Computed values

Q: What does PBEsol give for Ta2Si (ditantalum silicide) (I4/mcm)?
A: The mean atomic volume is 16 Å3/atom.

Q: What does PET-OMat-S (machine-learned potential) give for the Hf-Fe compound HfFe5 (F-43m) (+3.6% uniaxial strain along [110])?
A: The mean atomic volume is 13 Å3/atom.

Q: What does LDA give for the Mg-Ta-Cu compound MgTaCu2 (P4/mmm)?
A: The mean atomic volume is 14 Å3/atom.

Q: What does vdW-DF3-opt2 give for the Mg-Sn compound MgSn (Pm-3m)?
A: The mean atomic volume is 24 Å3/atom.

Task: estimate the r2SCAN+rVV10 result for ordered Cd0.5Zn0.5Te (P3m1).
Answer: mean atomic volume 34 Å3/atom

Task: estimate the HSE06 result for the calcium tin selenide CaSn3Se4 (Cmmm).
Answer: mean atomic volume 27 Å3/atom

Q: What does LAK give for the Mg-In compound Mg5In (R32)?
A: The mean atomic volume is 23 Å3/atom.

Task: estimate the r2SCAN result for ordered In0.25Ga0.75P0.75Sb0.25 (P3m1) (-0.8% biaxial strain in the (11-20) plane).
Answer: mean atomic volume 23 Å3/atom

Task: estimate the r2SCAN result for the barium gallium oxide Ba3GaO5 (I4/mcm).
Answer: mean atomic volume 17 Å3/atom

Q: What does r2SCAN give for the Ni-Cu-Sn compound Ni2CuSn (I4/mmm) (+1% biaxial strain in the (001) plane)?
A: The mean atomic volume is 13 Å3/atom.
In the lab, unstrained Ni2CuSn (Fm-3m) shows a volume of 13.05 Å³/atom (diffraction).

Task: estimate the optB86b-vdW result for the Sc-Zr-Zn compound ScZrZn (P4/nmm).
Answer: mean atomic volume 20 Å3/atom

Task: estimate the PBEsol result for 2H-InCuO2 (P63/mmc).
Answer: mean atomic volume 14 Å3/atom
In the lab, InCuO2 (R-3m) shows a volume of 13.60 Å³/atom (diffraction).

Q: What does PBEsol give for Al5InSbAs5 (Cm)?
A: The mean atomic volume is 25 Å3/atom.

Task: estimate the HSE03 result for the V-In compound V4In3 (P6/mmm) (remark: not the ground state; doubtful).
Answer: mean atomic volume 17 Å3/atom

Q: What does PBEsol give for Zr2WTa3 (R-3m)?
A: The mean atomic volume is 19 Å3/atom.

Q: What does SOGGA11 give for Hf4NbVC6 (C2/m)?
A: The mean atomic volume is 12 Å3/atom.

Q: What does HISS give for ordered Na0.5Li0.5Se (P-6m2)?
A: The mean atomic volume is 23 Å3/atom.

Q: What does HSE06 give for SnHgS2 (P3m1) (+1% uniaxial strain along [11-20])?
A: The mean atomic volume is 31 Å3/atom.

Task: estimate the r2SCAN+D3(BJ) result for SiGeS4 (I41/a).
Answer: mean atomic volume 21 Å3/atom

Q: What does PBEsol give for HfTiVSi6 (Cm)?
A: The mean atomic volume is 14 Å3/atom.

Q: What does PET-OMAD-S (machine-learned potential) give for Cd2Hg4Te3SSe2 (P1)?
A: The mean atomic volume is 31 Å3/atom.

Task: estimate the LDA result for orthorhombic tungsten phosphide (+2% biaxial strain in the (010) plane).
Answer: mean atomic volume 14 Å3/atom
Measurements on unstrained WP (Pnma) find a volume of 14.39 Å³/atom (diffraction).

Task: estimate the LDA result for Hf2Pt2ZnHg (C2/m).
Answer: mean atomic volume 17 Å3/atom

Task: estimate the rev-vdW-DF2 result for SbOCl (antimony oxychloride) (P4/nmm).
Answer: mean atomic volume 18 Å3/atom
In experiments on SbOCl (P21/c), the volume is 22.66 Å³/atom (diffraction).

Task: estimate the r2SCAN result for the vanadium molybdenum tungsten sulfide VMoWS4 (Cm) (remark: not the ground state).
Answer: mean atomic volume 17 Å3/atom

Task: estimate the rVV10 result for HfTi2S5Se (P3m1).
Answer: mean atomic volume 21 Å3/atom

Q: What does HISS give for ordered Na0.5Li1.5BeS2 (Cm)?
A: The mean atomic volume is 16 Å3/atom.

Q: What does SOGGA11 give for the Ag-Zn-Sn compound Ag2ZnSn (I-4m2)?
A: The mean atomic volume is 20 Å3/atom.

Task: estimate the MACE-MPA-0 (machine-learned potential) result for ordered Mg0.5Cd0.5Cu (Fm-3m).
Answer: mean atomic volume 16 Å3/atom

Task: estimate the HSE06 result for Zr2NbCN (C2).
Answer: mean atomic volume 14 Å3/atom

Task: estimate the PBEsol result for the Zr-Nb-Pd-Zn compound ZrNb2Pd3Zn6 (Imm2).
Answer: mean atomic volume 15 Å3/atom

Task: estimate the r2SCAN result for wurtzite gallium phosphide (P63mc) (+1.5% biaxial strain in the (11-20) plane).
Answer: mean atomic volume 21 Å3/atom
Measurements on unstrained GaP (F-43m) find a volume of 20.24 Å³/atom (diffraction).